Simulation summary

crystal	symmetry	system	theory	V/N [A^3/atom]	measured
A15 Nb3Ir	-	-	PBEsol	16.7	volume 16.92 Å³/atom (diffraction)
W	Im-3m	+2% biaxial strain in the (111) plane	PBEsol	16.1	unstrained W (Im-3m): volume 15.85 Å³/atom (298 K, diffraction)
epsilon-TiH2	I4/mmm	-	PET-OMat-S (machine-learned potential)	7.2	volume 7.25 Å³/atom (diffraction)
zirconium dialuminide	#191	-	r2SCAN	17.9	-
antiperovskite Ti3InC	Pm-3m	-	r2SCAN	15.2	-
zinc-blende GaAs	F-43m	-	PET-OMat-S (machine-learned potential)	23.8	volume 22.59 Å³/atom (diffraction)
WMoCuAl5	#123	-	PBE	14.8	-
α-tin	#227	+3% biaxial strain in the (001) plane	r2SCAN	36.5	unstrained Sn (Fd-3m): volume 34.19 Å³/atom (diffraction)
B11 ZrAg	-	-	LDA	18.8	volume 19.85 Å³/atom (diffraction)
zinc-blende SiGe	F-43m	at 0.5 GPa	optB86b-vdW	21.4	-
luzonite (Cu3AsS4)	-	-	r2SCAN	18.1	Cu3AsS4 (Pmn21): volume 18.46 Å³/atom (diffraction)
HfNb2CN2	#164	-	PET-OMat-S (machine-learned potential)	11.5	-
cubic scandium nitride	-	+1.6% uniaxial strain along [110]	LDA	11.0	unstrained ScN (Fm-3m): volume 10.94 Å³/atom (diffraction)
germanium disulfide-II	-	-	MS2	24.2	volume 22.88 Å³/atom (diffraction)
ordered ZnS0.5Te0.5	#115	-	MACE-MPA-0 (machine-learned potential)	24.9	-
delta-tungsten carbide	-	at 5 GPa	r2SCAN	10.3	WC (P-6m2) at ambient pressure: volume 10.38 Å³/atom (diffraction)
rock-salt SrSe	Fm-3m	-	PET-OMAD-S (machine-learned potential)	29.7	volume 30.23 Å³/atom (diffraction)
VNbCN	#160	-	r2SCAN	10.0	-
TiSi2C3	#119	+2% biaxial strain in the (001) plane	PET-OMat-S (machine-learned potential)	11.7	-
ordered AlP0.5As0.5	#156	+1.2% biaxial strain in the (0001) plane	PBEsol	22.0	-
In2GaN3	#139	-	r2SCAN	11.7	-
Ti2InGe	#194	-	r2SCAN	19.4	-
rock-salt scandium monoselenide	-	-	LDA	19.1	volume 20.09 Å³/atom (diffraction)
MgZnSe2	P3m1	-	revPBE	26.8	-